Q: What does DFT (PBE) give for wurtzite LiF (P63mc) (at 6 GPa) (remark: doubtful: it includes the strain energy of another functional's geometry)?
A: The enthalpy relative to the rocksalt structure is 47.58 meV/atom.

Q: What does PBE+U give for RbNiRhF6 (Imma)?
A: The net magnetic moment is 0.0 μB/atom.

Experiment gives Ba2BiTaO6 (R-3) a band gap of 3.2 eV (film, 40 nm, optical absorption).
Q: What does DFT (r2SCAN) give for rhombohedral double perovskite Ba2BiTaO6 (-3% (0001) biaxial strain, out-of-plane dimension fixed)?
A: The calculated smallest direct gap is 2.800 eV.

Measurements on LaSe (Fm-3m) find a formation enthalpy of -398.5 kJ/mol, or -2.065 eV/atom (298.15 K, derived from measured atomisation enthalpy, Knudsen effusion mass spectrometry).
Q: What does WC give for NaCl-type LaSe?
A: The formation energy is -2.0 eV/atom.

Task: estimate the DFT (PBE) result for ordered AlP0.5As0.5 (Ima2) (remark: doubtful: it includes the strain energy of another functional's geometry).
Answer: energy relative to the P-4m2 order 0.883 meV/atom

Q: What does DFT (LDA) give for CoAgCu2 (P4/mmm) (pressure: 5 GPa)?
A: The net magnetic moment is 0.4 μB/atom.

Task: estimate the DFT (LDA) result for Ge2As2Te5 (P-3m1) (+2.4% (0001) biaxial strain, out-of-plane dimension fixed) (remark: doubtful: the gap is so narrow that the bands may be crossed or inverted).
Answer: calculated band gap 0.1 eV

Q: What does PET-MAD-S 1.6 (machine-learned potential) give for ordered LiIn0.5Al0.5Te2 (I-4)?
A: The bulk modulus is 27 GPa.

Q: What does DFT (LDA) give for GaAlNSb (P3m1) (remark: doubtful)?
A: The mean Fermi velocity is 8.009 10⁵ m/s.

In experiments on unstrained MnPSe3 (R-3), the optical gap is 2.5 eV.
Q: What does rev-vdW-DF2 give for MnPSe3 (R-3) (+1.5% shear strain between [11-20] and [1-100])?
A: The calculated band gap is 0.7 eV.

Q: What does optB88-vdW give for YNbO4 (P-4m2) (remark: doubtful)?
A: The mean electron effective mass is 0.62 m_e.

Task: estimate the DFT (PBE) result for a two-dimensional (2D) nanosheet of MoS2 (uniaxially strained by +1% along a shortest lattice vector, transverse dimensions unchanged) (remark: without LO-TO splitting).
Answer: highest zone-center phonon frequency 456 cm-1

When GaSb (P63mc) is measured, the band gap is 0.84 eV (nanostructure, monochromated valence EELS onset).
Q: What does DFT (r2SCAN) give for wurtzite GaSb?
A: The calculated smallest direct gap is 0.405 eV.

Q: What does GFN1-xTB (tight binding) give for W2MoReSe8 (P3m1) (at 4 GPa)?
A: The volume is 18 Å³/atom.

Task: estimate the DFT (r2SCAN) result for GeSi5N8 (I-4) (-2% biaxial strain in the (110) plane).
Answer: volume 10 Å³/atom

Task: estimate the EAM (force field) result for Ni3Al4 (C2/m) (+2.25% [001]/[010] shear strain).
Answer: energy relative to the unstrained cell 1.063 meV/atom and shear stress 1.088 GPa

Experiment gives MgTa2O6 (P42/mnm) an optical gap of 4.28 eV (at an unstated temperature, from the absorption edge in transmission, on a single crystal).
Q: What does DFT (PBEsol) give for MgTa2O6 (P42/mnm)?
A: The calculated smallest direct gap is 2.933 eV.

Q: What does DFT (PBE) give for GeZn3O4 (P3m1)?
A: The mean electron effective mass is 0.24 m_e.

Q: What does LAK give for GeTiO4 (P312) (remark: doubtful)?
A: The hole mass (harmonic mean over directions) is 2.563 m_e.

Task: estimate the GFN1-xTB (tight binding) result for 2H-WSe2 (ε_biax = +2% in the (0001) plane).
Answer: energy relative to the unstrained cell 9.192 meV/atom and mean in-plane stress, positive in tension 3.765 GPa

Q: What does PBEsol+D3 give for ordered Ga0.75Al0.25P (Amm2) (pressure: 1.5 GPa)?
A: The calculated band gap is 1.4 eV.

Q: What does MACE-MPA-0 (machine-learned potential) give for Ti6CN5 (C2/m) (ε_biax = +1% in the (100) plane)?
A: The volume is 10 Å³/atom.

Q: What does DFT (LDA) give for AuPdSn2 (P-3m1)?
A: The density of states within about 0.2 eV of the Fermi level is 0.333 states/eV per atom and the mean Fermi velocity is 10.16 10⁵ m/s.

Task: estimate the PBE+D3(BJ) result for HfPd2Te4Se2 (P3m1) (ε_biax = +1.6% in the (0001) plane).
Answer: volume 24 Å³/atom